MGGAC predicts that AgNCO (Pm) has a strong-absorption edge at α = 10 × 10⁴ cm⁻¹ of 3.291 eV, a reflectivity at 589 nm of 16.06 %, a refractive index n (λ = 589 nm) of 2.337, a 589 nm extinction coefficient of 0.001, a refractive index n (λ = 193 nm) of 1.863 and a 193 nm extinction coefficient of 1.749.
TASK predicts that YLa<sub>3</sub>Cd<sub>2</sub>O<sub>8</sub> (Amm2) has a strong-absorption edge at α = 10 × 10⁴ cm⁻¹ of 5.224 eV, a reflectivity at 589 nm of 11.31 %, a refractive index n (λ = 589 nm) of 2.013, a 589 nm extinction coefficient of 0.000, a refractive index n (λ = 193 nm) of 2.494 and a 193 nm extinction coefficient of 0.762.
SCAN+rVV10 predicts that PbSn<sub>3</sub>O<sub>8</sub> (Pm) ((001) biaxial strain, ε = -1%) has a strong-absorption edge at α = 10 × 10⁴ cm⁻¹ of 2.668 eV, a reflectivity at 589 nm of 17.81 %, a refractive index n (λ = 589 nm) of 2.432, a 589 nm extinction coefficient of 0.240, a refractive index n (λ = 193 nm) of 1.940 and a 193 nm extinction coefficient of 0.663.
Hartree-Fock gives VNbCaO<sub>6</sub> (Cm) a strong-absorption edge at α = 10 × 10⁴ cm⁻¹ of 12.51 eV, a reflectivity at 589 nm of 6.269 %, a refractive index n (λ = 589 nm) of 1.668, a 589 nm extinction coefficient of 0.000, a refractive index n (λ = 193 nm) of 1.740 and a 193 nm extinction coefficient of 0.000.
HSE predicts that Pb2ZnF6 (I4/mmm) has a strong-absorption edge at α = 10 × 10⁴ cm⁻¹ of 6.417 eV, a reflectivity at 589 nm of 6.951 %, a refractive index n (λ = 589 nm) of 1.716, a 589 nm extinction coefficient of 0.000, a refractive index n (λ = 193 nm) of 2.496 and a 193 nm extinction coefficient of 0.141.
rev-vdW-DF2 gives MoTe<sub>2</sub> (P-6m2) (at a pressure of 2 GPa) a strong-absorption edge at α = 10 × 10⁴ cm⁻¹ of 1.298 eV, a reflectivity at 589 nm of 43.95 %, a 589 nm extinction coefficient of 1.638, a refractive index n (λ = 193 nm) of 1.491 and a 193 nm extinction coefficient of 1.942. When MoTe2 (2H, P63/mmc) at ambient pressure is measured, the refractive index is 4.84 (at 1550 nm, in the basal plane, spectroscopic ellipsometry).
LAK predicts that Mg<sub>2</sub>AsN<sub>3</sub> (Cmc2<sub>1</sub>) (shear strain of +3.38% between the [100] and [001] directions) has a strong-absorption edge at α = 10 × 10⁴ cm⁻¹ of 5.001 eV, a reflectivity at 589 nm of 12.56 %, a refractive index n (λ = 589 nm) of 2.098, a 589 nm extinction coefficient of 0.000, a refractive index n (λ = 193 nm) of 2.526 and a 193 nm extinction coefficient of 0.793.
HSE gives WTl<sub>6</sub>O<sub>12</sub> (R-3) (shear strain of +6.75% between the [11-20] and [0001] directions) a strong-absorption edge at α = 10 × 10⁴ cm⁻¹ of 2.958 eV, a reflectivity at 589 nm of 21.69 %, a refractive index n (λ = 589 nm) of 2.735, a 589 nm extinction coefficient of 0.140, a refractive index n (λ = 193 nm) of 1.719 and a 193 nm extinction coefficient of 1.329.
r²SCAN gives ordered Zn<sub>0.5</sub>Cd<sub>0.5</sub>S<sub>0.5</sub>Se<sub>0.25</sub>Te<sub>0.25</sub> (Aem2) a strong-absorption edge at α = 10 × 10⁴ cm⁻¹ of 2.978 eV, a reflectivity at 589 nm of 22.23 %, a refractive index n (λ = 589 nm) of 2.774, a 589 nm extinction coefficient of 0.163, a refractive index n (λ = 193 nm) of 1.903 and a 193 nm extinction coefficient of 2.040.
GW (G₀W₀@r²SCAN) predicts that Bi2GeN2O2 (P-3m1) has a strong-absorption edge at α = 10 × 10⁴ cm⁻¹ of 2.859 eV, a reflectivity at 589 nm of 25.32 %, a refractive index n (λ = 589 nm) of 3.022, a 589 nm extinction coefficient of 0.096, a refractive index n (λ = 193 nm) of 1.960 and a 193 nm extinction coefficient of 1.855.
GW (G₀W₀@PBEsol) gives HgAg<sub>2</sub>SiS<sub>4</sub> (Pmn2<sub>1</sub>) ((001) biaxial strain, ε = -1.5%) a strong-absorption edge at α = 10 × 10⁴ cm⁻¹ of 2.800 eV, a reflectivity at 589 nm of 22.95 %, a refractive index n (λ = 589 nm) of 2.832, a 589 nm extinction coefficient of 0.135, a refractive index n (λ = 193 nm) of 2.349 and a 193 nm extinction coefficient of 1.494.
HSE gives ordered Sn<sub>0.5</sub>Ge<sub>0.5</sub>Se<sub>2</sub> (C2/m) a strong-absorption edge at α = 10 × 10⁴ cm⁻¹ of 2.534 eV, a reflectivity at 589 nm of 29.59 %, a refractive index n (λ = 589 nm) of 3.360, a 589 nm extinction coefficient of 0.280, a refractive index n (λ = 193 nm) of 2.287 and a 193 nm extinction coefficient of 2.833.
r²SCAN+D3(BJ) gives InGaS2Se (Cmc21) a strong-absorption edge at α = 10 × 10⁴ cm⁻¹ of 3.002 eV, a reflectivity at 589 nm of 24.14 %, a refractive index n (λ = 589 nm) of 2.931, a 589 nm extinction coefficient of 0.007, a refractive index n (λ = 193 nm) of 2.300 and a 193 nm extinction coefficient of 2.096.
rev-vdW-DF2 predicts that HgPb<sub>2</sub>O<sub>2</sub>Cl<sub>2</sub> (C2/m) ((010) biaxial strain, ε = -1.2%) has a strong-absorption edge at α = 10 × 10⁴ cm⁻¹ of 3.103 eV, a reflectivity at 589 nm of 20.34 %, a refractive index n (λ = 589 nm) of 2.643, a 589 nm extinction coefficient of 0.003, a refractive index n (λ = 193 nm) of 2.258 and a 193 nm extinction coefficient of 1.652.
GGA-PBEsol predicts that TlK<sub>2</sub>CsCl<sub>4</sub> (P2/m) ((010) biaxial strain, ε = +1%) has a strong-absorption edge at α = 10 × 10⁴ cm⁻¹ of 4.455 eV, a reflectivity at 589 nm of 8.782 %, a refractive index n (λ = 589 nm) of 1.842, a 589 nm extinction coefficient of 0.000, a refractive index n (λ = 193 nm) of 1.614 and a 193 nm extinction coefficient of 0.709.
HLE17 predicts that ordered K<sub>2</sub>Na<sub>0.5</sub>Li<sub>0.5</sub>BP<sub>2</sub> (Cm) (at a pressure of 3 GPa) has a strong-absorption edge at α = 10 × 10⁴ cm⁻¹ of 2.792 eV, a reflectivity at 589 nm of 18.49 %, a refractive index n (λ = 589 nm) of 2.509, a 589 nm extinction coefficient of 0.000, a refractive index n (λ = 193 nm) of 1.844 and a 193 nm extinction coefficient of 1.040.
v2-sregTM predicts that AgAlO2 (Pna21) has a strong-absorption edge at α = 10 × 10⁴ cm⁻¹ of 3.758 eV, a reflectivity at 589 nm of 12.66 %, a refractive index n (λ = 589 nm) of 2.093, a 589 nm extinction coefficient of 0.137, a refractive index n (λ = 193 nm) of 2.132 and a 193 nm extinction coefficient of 0.783.
BEEF-vdW gives CuThNO (P4/nmm) a strong-absorption edge at α = 10 × 10⁴ cm⁻¹ of 2.448 eV, a reflectivity at 589 nm of 30.85 %, a refractive index n (λ = 589 nm) of 3.477, a 589 nm extinction coefficient of 0.268, a refractive index n (λ = 193 nm) of 1.816 and a 193 nm extinction coefficient of 1.899.
GGA-PBEsol predicts that CsGeBr<sub>3</sub> (P4/mmm) (remark: doubtful: the k-mesh, or the interpolation on it, may be too coarse) has a strong-absorption edge at α = 10 × 10⁴ cm⁻¹ of 1.460 eV, a reflectivity at 589 nm of 29.56 %, a refractive index n (λ = 589 nm) of 2.867 and a 589 nm extinction coefficient of 1.152.
evGW0@r²SCAN predicts that CuAgCa<sub>2</sub>S<sub>2</sub>F<sub>2</sub> (P-4m2) (in the unit cell of Sr<sub>2</sub>AgCuS<sub>2</sub>F<sub>2</sub>) has a strong-absorption edge at α = 10 × 10⁴ cm⁻¹ of 4.007 eV, a reflectivity at 589 nm of 17.51 %, a refractive index n (λ = 589 nm) of 2.435, a 589 nm extinction coefficient of 0.095, a refractive index n (λ = 193 nm) of 1.868 and a 193 nm extinction coefficient of 1.396.
GGA-PBEsol predicts that Sn<sub>2</sub>Ca<sub>3</sub>GeF<sub>18</sub> (R32) has a strong-absorption edge at α = 10 × 10⁴ cm⁻¹ of 6.451 eV, a reflectivity at 589 nm of 3.741 %, a refractive index n (λ = 589 nm) of 1.480, a 589 nm extinction coefficient of 0.000, a refractive index n (λ = 193 nm) of 1.746 and a 193 nm extinction coefficient of 0.144.
r²SCAN predicts that TlCsSe (P4/nmm) has a strong-absorption edge at α = 10 × 10⁴ cm⁻¹ of 2.796 eV, a reflectivity at 589 nm of 24.07 %, a refractive index n (λ = 589 nm) of 2.898, a 589 nm extinction coefficient of 0.265, a refractive index n (λ = 193 nm) of 1.299 and a 193 nm extinction coefficient of 0.860.
EV93 predicts that trirutile VTa<sub>2</sub>O<sub>6</sub> ((001) biaxial strain, ε = +2%) (remark: not the ground state) has a strong-absorption edge at α = 10 × 10⁴ cm⁻¹ of 1.133 eV, a reflectivity at 589 nm of 13.77 %, a refractive index n (λ = 589 nm) of 1.954, a 589 nm extinction coefficient of 0.581, a refractive index n (λ = 193 nm) of 2.036 and a 193 nm extinction coefficient of 1.370.
LAK gives ZnO (P3m1) a strong-absorption edge at α = 10 × 10⁴ cm⁻¹ of 3.267 eV, a reflectivity at 589 nm of 12.14 %, a refractive index n (λ = 589 nm) of 2.018, a 589 nm extinction coefficient of 0.282, a refractive index n (λ = 193 nm) of 1.951 and a 193 nm extinction coefficient of 0.359. When ZnO (wurtzite, P63mc) is measured, the refractive index is 2 (300 K).
mTASK gives PtC<sub>2</sub>O<sub>4</sub> (P2<sub>1</sub>/c) a strong-absorption edge at α = 10 × 10⁴ cm⁻¹ of 2.420 eV, a reflectivity at 589 nm of 14.61 %, a refractive index n (λ = 589 nm) of 2.237, a 589 nm extinction coefficient of 0.001, a refractive index n (λ = 193 nm) of 1.713 and a 193 nm extinction coefficient of 0.276.
LAK gives HgCN2 (P21/c) a strong-absorption edge at α = 10 × 10⁴ cm⁻¹ of 3.356 eV, a reflectivity at 589 nm of 15.78 %, a refractive index n (λ = 589 nm) of 2.318, a 589 nm extinction coefficient of 0.000, a refractive index n (λ = 193 nm) of 2.234 and a 193 nm extinction coefficient of 1.125.
HSE gives CuLuO<sub>3</sub> (Pbcm) (shear strain of +1.5% between the [010] and [001] directions) a strong-absorption edge at α = 10 × 10⁴ cm⁻¹ of 2.858 eV, a reflectivity at 589 nm of 22.21 %, a refractive index n (λ = 589 nm) of 2.783, a 589 nm extinction coefficient of 0.000, a refractive index n (λ = 193 nm) of 1.547 and a 193 nm extinction coefficient of 0.530.
r²SCAN+rVV10 predicts that OsLaRa<sub>2</sub>O<sub>6</sub> (Fm-3m) ((001) biaxial strain, ε = +3%) has a strong-absorption edge at α = 10 × 10⁴ cm⁻¹ of 3.125 eV, a reflectivity at 589 nm of 17.30 %, a refractive index n (λ = 589 nm) of 2.424, a 589 nm extinction coefficient of 0.002, a refractive index n (λ = 193 nm) of 2.634 and a 193 nm extinction coefficient of 1.266.
r²SCAN gives SnPb<sub>5</sub>S<sub>3</sub>Te<sub>3</sub> (P3m1) a strong-absorption edge at α = 10 × 10⁴ cm⁻¹ of 1.482 eV, a reflectivity at 589 nm of 57.74 %, a refractive index n (λ = 589 nm) of 6.213, a 589 nm extinction coefficient of 2.603, a refractive index n (λ = 193 nm) of 1.060 and a 193 nm extinction coefficient of 1.457.
PBEsol+D3(BJ) predicts that chalcopyrite MgSiP<sub>2</sub> has a strong-absorption edge at α = 10 × 10⁴ cm⁻¹ of 2.674 eV, a reflectivity at 589 nm of 32.45 %, a refractive index n (λ = 589 nm) of 3.647, a 589 nm extinction coefficient of 0.046, a refractive index n (λ = 193 nm) of 1.510 and a 193 nm extinction coefficient of 2.612.
GGA-PBEsol predicts that As<sub>2</sub>TeO<sub>6</sub> (Cmce) has a strong-absorption edge at α = 10 × 10⁴ cm⁻¹ of 2.925 eV, a reflectivity at 589 nm of 16.38 %, a refractive index n (λ = 589 nm) of 2.343, a 589 nm extinction coefficient of 0.179, a refractive index n (λ = 193 nm) of 2.269 and a 193 nm extinction coefficient of 0.961.
GGA-PBEsol predicts that ZnTl<sub>2</sub>F<sub>4</sub> (I4/mmm) ((001) biaxial strain, ε = +1%) has a strong-absorption edge at α = 10 × 10⁴ cm⁻¹ of 3.804 eV, a reflectivity at 589 nm of 12.09 %, a refractive index n (λ = 589 nm) of 2.066, a 589 nm extinction coefficient of 0.000, a refractive index n (λ = 193 nm) of 1.927 and a 193 nm extinction coefficient of 1.121.